Computed values

* Cs<sub>2</sub>GaH<sub>4</sub>F (P4/mmm), at the lattice parameters of Cs<sub>2</sub>AlH<sub>4</sub>F: RS-DDH theoretical E<sub>g</sub> 3.07 eV
* hexagonal Fe<sub>3</sub>Ge: HSE06 E<sub>f</sub> -0.09 eV atom⁻¹
* C<sub>4</sub>H<sub>12</sub>Br<sub>4</sub>CuN<sub>2</sub> (C2/c): LDA highest spin magnetic moment among all atomic sites 0.412 μB
* ZrMnNi6 (P4/mmm): PBEsol+DMFT maximum PM-phase persistent d-shell moment 3.602 μB, largest instantaneous d-shell magnetic moment 3.749 μB
* C<sub>18</sub>H<sub>16</sub>N<sub>2</sub>O<sub>4</sub> (P-1): EV93 (remark: doubtful) electron effective mass 3.37 m_0
* chalcopyrite AgAlSe<sub>2</sub>, -1% biaxial strain parallel to (001): HSE06 theoretical lowest direct band-gap energy E<sub>dir</sub> 2.341 eV, strain energy per atom 0.895 meV per atom, average of the two in-plane principal stresses (tension taken as positive) -0.566 GPa; vs expt.: unstrained AgAlSe2 (chalcopyrite, I-42d): band gap = 2.55 eV
* B3Al5Sb7As (R3m): r2SCAN atomic volume 24.4 Å^3/atom
* Fr3RbNa2BiAs (P3m1), on the lattice of Cs3RbNa2BiAs: HSE12s theoretical E<sub>g</sub> 0.34 eV
* CrGa (Pm-3m): LDA theoretical E<sub>g</sub> 0.00 eV
* PtSeTe (C2/m): optB88-vdW average DOS within approximately ±0.2 eV of the Fermi level 0.385 states/eV per atom
* Ni7Sb (Fm-3m): LDA (VWN) average DOS within approximately ±0.2 eV of the Fermi level 1.445 states/eV per atom, spin polarization ratio near the Fermi energy -48.55 %, highest spin magnetic moment among all atomic sites 0.482 μB
* double perovskite Ba2FeMoO6 (Fm-3m): MACE-MPA-0 (machine-learned potential) atomic volume 13.8 Å^3/atom; vs expt.: volume = 13.13 Å³/atom (diffraction)
* ordered Ge<sub>0.5</sub>Sn<sub>0.5</sub>Ti<sub>2</sub>C<sub>2</sub> (I-4): HSE06 theoretical E<sub>g</sub> 1.00 eV
* MoNi4 (I4/m), -0.75% uniaxial strain along [110]: SCAN+rVV10 average DOS within approximately ±0.2 eV of the Fermi level 0.978 states/eV per atom
* CuSn2Bi (P21/m): PET-OMat-S (machine-learned potential) (remark: doubtful; without LO-TO splitting) top zone-centre optical mode 123 cm^-1
* LiLa2RuO6 (P21/c), +2% uniaxial strain along [100]: HSE06 highest spin magnetic moment among all atomic sites 2.131 μB; vs expt.: unstrained LiLa2RuO6 (P21/c): ordered moment = 2.2 μB (for Ru, give or take 0.2, by neutron diffraction)
* Ba<sub>3</sub>OS<sub>2</sub> (P-3m1), P-3m1 site ordering, fraction of unlike pairs = 33%: SevenNet-l3i5 (machine-learned potential) atomic volume 29.2 Å^3/atom
* FeSbTe (P2<sub>1</sub>/c), uniaxial [100] strain of +1.5%: HSE06 (remark: doubtful) electron effective mass 0.95 m_0
* tetragonal CHN (I4mm), at 0.5 GPa: HSE06+BSE E<sub>B</sub> of the lowest-lying direct exciton 4.438 eV, E<sub>X</sub> (lowest bright state) 5.164 eV, 589 nm refractive index with excitonic contributions included 1.633
* Pb3ZnSe3Te (Pmm2): WC (remark: doubtful: it includes the strain energy of another functional's geometry) E<sub>f</sub> -0.27 eV atom⁻¹
* HfRuGe (P-6m2): revTPSS E<sub>f</sub> -0.64 eV atom⁻¹
* LuHI<sub>2</sub> (P6<sub>3</sub>/mmc): vdW-DF-cx theoretical lowest direct band-gap energy E<sub>dir</sub> 3.174 eV
* Sc<sub>2</sub>C<sub>3</sub>N<sub>6</sub> (R-3c): PBEsol electron effective mass 1.41 m_0
* Ti<sub>2</sub>Fe<sub>2</sub>Rh<sub>2</sub>SiAl (P-4m2): BEEF-vdW E<sub>f</sub> -0.73 eV atom⁻¹
* La<sub>10</sub>Ag<sub>8</sub>ZnPt (I4/mmm): r2SCAN density ρ 7.654 g/cm^3, mean nearest-neighbour distance 3.258 Å, cell parameter a 5.350 Å, lattice parameter c 38.09 Å, mean Pt-site bond distance (CN = 8) 3.203 Å
* Sc3CuSiSe7 (P63): N12 (remark: doubtful: it includes the strain energy of another functional's geometry) E<sub>f</sub> -1.02 eV atom⁻¹
* FeCo<sub>2</sub>PtN (P4/mmm), +2% biaxial strain parallel to (001): HSE06 average DOS within approximately ±0.2 eV of the Fermi level 0.186 states/eV per atom, spin polarization ratio near the Fermi energy -52.99 %, highest spin magnetic moment among all atomic sites 3.272 μB
* Ag<sub>3</sub>Te<sub>6</sub>BrCl<sub>2</sub> (P1): HSE06 (remark: doubtful: the average over energy may be far from the value at the Fermi level itself, and can even change the other way) average DOS within approximately ±0.4 eV of the Fermi level 0.198 states/eV per atom
* C<sub>4</sub>H<sub>20</sub>Cl<sub>6</sub>Ir<sub>2</sub>O<sub>6</sub> (P-1): rVV10 theoretical lowest direct band-gap energy E<sub>dir</sub> 1.934 eV
* Li<sub>6</sub>PO<sub>5</sub>I (F-43m), +2% biaxial strain parallel to (001): PBEsol (remark: doubtful) m<sub>h</sub>* (harmonic average over directions) 2.814 m_0
* V<sub>2</sub>TiReS<sub>8</sub> (Pmm2), Pmm2 site ordering, fraction of unlike pairs = 57%: r2SCAN+D3(BJ) atomic volume 17.6 Å^3/atom
* CaPtP<sub>6</sub> (C2/m): r2SCAN atomic volume 20.8 Å^3/atom